Simulation summary

DFT (r2SCAN) gives TiAuGa₂ (Cmcm) a plasma energy of 2.79 eV, an rms electron group velocity at EF of 4.51 ×10⁵ m/s, a product of resistivity and mean free path of 29.1 ×10⁻¹⁶ Ω m², a lowest free-carrier plasma energy of 2.08 eV, a maximum Drude plasma frequency of 3.71 eV and an electrical resistivity times electron mean free path (ρ·λ) for transport along the best axis of 16.2 ×10⁻¹⁶ Ω m².
r2SCAN+rVV10 gives CrW2Se4S2 (Pc) a modulus of the Cr atomic spin moment with SO coupling of 1.94 μB.
DFT (r2SCAN) predicts that Ti₇Se₁₂ (P1̄) has a V/N of 22 Å3/atom.
hybrid DFT (HSE06) gives C₁₄H₁₂N₄O₃S (P2₁) a calculated lowest direct bandgap of 2.96 eV and a calculated band-gap energy (incl. SOC) of 2.94 eV.
r2SCAN+rVV10 gives Ba₂MnZrS₅ (Cmc2₁) an elastic constant C11 of 105 GPa, an elastic constant C12 of 30.7 GPa, an elastic constant C13 of 37.3 GPa, an elastic constant C22 of 67.0 GPa, an elastic constant C23 of 37.2 GPa and an elastic constant C33 of 71.3 GPa.
DFT (r2SCAN) predicts that Ba₂IrPd₃Sb₄ (P4̄m2) has a 5d-projected local density of states at the Fermi level per eV per barium atom of 0.49, a 5d-projected local density of states at the Fermi level per eV per iridium atom of 1.20, a 4d-projected local density of states at the Fermi level per eV per palladium atom of 0.31, a 5s-projected local density of states at the Fermi level per eV per antimony atom of 0.055 and a 5p-projected local density of states at the Fermi level per eV per antimony atom of 0.50.
DFT (r2SCAN) predicts that SrReO3 (C2/m) has a V/N of 15 Å3/atom.
hybrid DFT (HSE06) gives Ba3Al2ThO8 (P-3m1) a calculated lowest direct bandgap of 5.33 eV, a calculated band-gap energy (incl. SOC) of 5.29 eV and a calculated minimum vertical band gap in the presence of SOC of 5.29 eV.
r2SCAN+rVV10 shifted to the HSE06 gap predicts that Rb₄Mg₃Br₁₀ (I4/mmm) has an absorption threshold for vertical transitions at α = 1 μm⁻¹ of 4.72 eV, a calculated energy difference ΔE (absorption onset minus band gap) of 0.45 eV, an absorption threshold for vertical transitions at α = 10 μm⁻¹ of 6.23 eV, an α_direct at λ = 589 nm of 0.00 per μm and an ideal PCE at 0.5 μm absorber thickness (direct transitions only) of 0.0 %.
DFT (r2SCAN) predicts that CaMg₃Ga (P2₁/m) (remark: metallic, and in good metals electrons carry most of the heat) has a ratio of bulk modulus to shear modulus of 1.45, a longitudinal wave velocity of 5.43 km/s, a transverse elastic wave velocity vt of 3.25 km/s, a Debye sound velocity vD of 3.60 km/s, a T_Debye of 368 K and a minimum lattice thermal conductivity of 0.78 W m-1 K-1.
DFT (r2SCAN) gives SrZnO₂ (strontium zinc oxide) (P3₁21) a per-atom electron population of the occupied Zn(3d) states of 9.9, a barycentre of the filled part of the Zn 3d band referenced to the valence band edge Ev of -4.58 eV, a per-atom electron population of the occupied O(2p) states of 5.4 and a barycentre of the filled part of the O 2p band referenced to the valence band edge Ev of -1.82 eV.
DFT (r2SCAN) predicts that Na₂W₄O₁₃ (sodium tetratungstate) (C2/m) has a linear pressure coefficient of Eg of -7.7 meV/GPa, a calculated bandgap volume deformation potential αV of 0.45 eV, a calculated dE_g^dir/d ln V of 1.34 eV and a bulk modulus of elasticity of 58.1 GPa.
r2SCAN+rVV10 gives FrYZnSe₃ (Cmcm) a mean atoms-in-molecules (AIM) charge on Fr of 0.82 e, a mean atoms-in-molecules (AIM) charge on Y of 1.97 e, a mean atoms-in-molecules (AIM) charge on Zn of 0.73 e and a mean atoms-in-molecules (AIM) charge on Se of -1.17 e.
DFT (r2SCAN) predicts that CrPd₁₂Zn₃ (P4/mmm) has an average atomic basin volume of chromium from Bader analysis of 10.6 Å3, an average atomic basin volume of palladium from Bader analysis of 15.7 Å3 and an average atomic basin volume of zinc from Bader analysis of 11.2 Å3.
r2SCAN+rVV10 predicts that LaSe₂S (Cmcm) has an elastic constant C11 of 144 GPa, an elastic constant C12 of 15.0 GPa, an elastic constant C13 of 67.7 GPa, an elastic constant C22 of 65.0 GPa, an elastic constant C23 of 14.9 GPa and an elastic constant C33 of 144 GPa.
DFT (r2SCAN) gives ZnIn₂S₄ (indium zinc sulfide) (P4̄2m) a V/N of 24 Å3/atom. Measurements on ZnIn2S4 (R3m) find a volume of 22.65 Å³/atom (diffraction).
r2SCAN shifted to the HSE06 gap gives KMoSbO₅ (P2₁/c) an absorption threshold for vertical transitions at α = 1 μm⁻¹ of 4.49 eV, a calculated energy difference ΔE (absorption onset minus band gap) of 0.03 eV, an absorption threshold for vertical transitions at α = 10 μm⁻¹ of 4.54 eV, an α_direct at λ = 589 nm of 0.00 per μm and an ideal PCE at 0.5 μm absorber thickness (direct transitions only) of 0.0 %.
r2SCAN+rVV10 gives Tl₂ScPaTe₄ (P2/m) a Js of 0.089 T and a spin polarization at the Fermi level of 99 %.
r2SCAN+rVV10 predicts that Ba₅Bi₂OSe (P4/mmm) has a shortest Ba–O bond length of 2.59 Å, a shortest Ba–Se bond length of 3.14 Å and a shortest Ba–Bi bond length of 3.65 Å.
DFT (r2SCAN) gives BaLaCu2Si2 (P-3m1) (remark: metallic, and in good metals electrons carry most of the heat) a ratio of bulk modulus to shear modulus of 1.88, a longitudinal wave velocity of 4.58 km/s, a transverse elastic wave velocity vt of 2.55 km/s, a Debye sound velocity vD of 2.84 km/s, a T_Debye of 296 K and a minimum lattice thermal conductivity of 0.66 W m-1 K-1.
r2SCAN+rVV10 gives NaTlMgI₄ (P2₁/m) an EFG tensor eigenvalue Vzz for Na of -0.44 ×10²¹ V/m², a Na quadrupolar asymmetry parameter ηQ of 0.73, an unsigned quadrupole coupling constant (QCC) of Na of 1.12 MHz, a highest Na NQR frequency of 0.607 MHz, an EFG tensor eigenvalue Vzz for Tl of -6.49 ×10²¹ V/m² and a Tl quadrupolar asymmetry parameter ηQ of 0.37.
DFT (r2SCAN) gives Hf₂RhAl₃ (R3̄m) an interband part of Im ε(ω) at a photon energy of 0.5 eV of 73, an interband part of Im ε(ω) at a photon energy of 0.75 eV of 43, an interband part of Im ε(ω) at a photon energy of 1 eV of 39, an interband part of Im ε(ω) at a photon energy of 1.25 eV of 30, an interband part of Im ε(ω) at a photon energy of 1.5 eV of 26 and an interband part of Im ε(ω) at a photon energy of 2 eV of 18.
DFT (r2SCAN) gives V₂Mo₂Al (C2/m) a mean atoms-in-molecules (AIM) charge on V of 0.51 e, a mean atoms-in-molecules (AIM) charge on Mo of -0.80 e and a mean atoms-in-molecules (AIM) charge on Al of 0.59 e.
r2SCAN+rVV10 gives SrPdBi (Pnma) a mean atoms-in-molecules (AIM) charge on Sr of 1.36 e, a mean atoms-in-molecules (AIM) charge on Pd of -0.82 e and a mean atoms-in-molecules (AIM) charge on Bi of -0.54 e.